First-principles data

PBE0@PBE gives a neutral missing tellurium atom (next to 1 Bi and 2 Sb) in a sheet of BiSbSeTe2 (20-atom cell) a VBM depth below vacuum of 5.05 eV. DFT (PBEsol) predicts that auric oxide(010) (space group Fdd2) (6.5 Å film) has a VBM depth below vacuum of 6.19 eV. DFT (PBE) gives orthorhombic lanthanum gallate(100) (space group Pnma) (5.5 Å film) a VBM depth below vacuum of 5.35 eV. r2SCAN meta-GGA predicts that the (100) surface of Sr2MgWO6 (space group I4/m) (5.6 Å film) has a VBM depth below vacuum of 5.05 eV. DFT-LDA predicts that a sheet of CdMnCl4 (space group C2/m) (1 layer) has a VBM depth below vacuum of 6.47 eV. DFT (PBE) predicts that Ga4C3(11-20) (space group R-3m) (6.7 Å film) has a VBM depth below vacuum of 4.08 eV. HSE06@PBE gives the (100) surface of Ga4AlAs5 (space group Imm2) (4.0 Å film) a VBM depth below vacuum of 5.70 eV. r2SCAN+rVV10 gives a sheet of HgSO4 (space group Pmn21) (2 layers) a VBM depth below vacuum of 7.35 eV. DFT-LDA predicts that AlGaO3(11-20) (space group R3c) (7.3 Å film) has a VBM depth below vacuum of 7.34 eV. r2SCAN meta-GGA predicts that the (0001) surface of Sc2O3 (space group R-3c) (9.6 Å film) has a VBM depth below vacuum of 8.39 eV. HSE06 hybrid DFT predicts that a sheet of rhombohedral bismuth triiodide (1 layer) (remark: doubtful: the k-points may have missed a band edge, or a crossing of bands) has a VBM depth below vacuum of 7.09 eV. Measurements on BiI3 (R-3) find an ionisation energy of 6 eV (film, ultraviolet photoelectron spectroscopy). PBE+D3(BJ) predicts that a sheet of gold(I) bromide (space group P4_2/ncm) (2 layers) has a VBM depth below vacuum of 5.30 eV. r2SCAN meta-GGA predicts that SrAgAs(11-20) (space group P6_3/mmc) (8.9 Å film) has a VBM depth below vacuum of 3.72 eV. HSE06 hybrid DFT gives magnesium oxide(001) (10.6 Å film) a VBM depth below vacuum of 6.37 eV. When MgO (Fm-3m) is measured, the ionisation energy is 9.1 eV (UPS). r2SCAN+D3(BJ)-ATM gives ordered Ge0.5Si0.5O2(010) (space group P2_1/c) (10.9 Å film) a VBM depth below vacuum of 8.81 eV. HSE06@PBE gives lithium metagermanate(110) (space group Cmc2_1) (14.3 Å film) a VBM depth below vacuum of 7.37 eV. DFT (PBEsol) predicts that the (10-10) surface of w-BN (space group P63mc) (19.9 Å film) has a VBM depth below vacuum of 6.44 eV. DFT-LDA predicts that β-silicon nitride(0001) (4.4 Å film) has a VBM depth below vacuum of 6.26 eV. PBE+D3(BJ) gives a sheet of ordered GaSe0.5S0.5 (space group P3m1) (1 layer) (remark: doubtful) a VBM depth below vacuum of 6.21 eV. r2SCAN meta-GGA gives the (10-10) surface of 6H-ZnS (space group P63mc) (7.8 Å film) a VBM depth below vacuum of 5.31 eV. As measured, ZnS (phase not stated) has an ionisation energy of 7.5 eV (photothreshold). DFT (PBEsol) predicts that the (010) surface of Pb2O3 (space group Cmcm) (16.6 Å film) has a VBM depth below vacuum of 5.28 eV. r2SCAN meta-GGA gives lithium scandate(001) (space group P4_12_12) (4.9 Å film) a VBM depth below vacuum of 5.06 eV. DFT (PBE) gives the (100) surface of InGa4As5 (space group Imm2) (6.2 Å film) a VBM depth below vacuum of 5.00 eV. HSE06 hybrid DFT predicts that a sheet of HAlO2 has a VBM depth below vacuum of 6.93 eV. DFT (PBE) gives the (100) surface of ZrO2 (space group P42/nmc) (7.2 Å film) a VBM depth below vacuum of 6.01 eV. r2SCAN meta-GGA gives rock-salt silver chloride(001) (space group Fm-3m) (11.2 Å film) a VBM depth below vacuum of 5.83 eV. In the lab, AgCl (Fm-3m) shows an ionisation energy of 6 eV (photoemission threshold). DFT (PBEsol) gives the (11-20) surface of GaAlN2 (space group R3m) (9.4 Å film) a VBM depth below vacuum of 5.74 eV. DFT-LDA gives ordered Ga0.8Al0.2Sb(100) (space group Imm2) (4.3 Å film) a VBM depth below vacuum of 5.01 eV. HSE06@PBE predicts that silicon(001) (13.7 Å film, hydrogen-capped) has a VBM depth below vacuum of 5.26 eV. DFT (PBE) gives In2AlAs2Sb(11-20) (space group P3m1) (4.3 Å film) a VBM depth below vacuum of 5.15 eV. DFT (PBE) gives the (110) surface plane of hafnon (hafnium silicate) (4.7 Å film) a VBM depth below vacuum of 7.84 eV. HSE06 hybrid DFT predicts that InGaAl2Sb4(010) (space group Cm) (4.4 Å film) has a VBM depth below vacuum of 5.40 eV.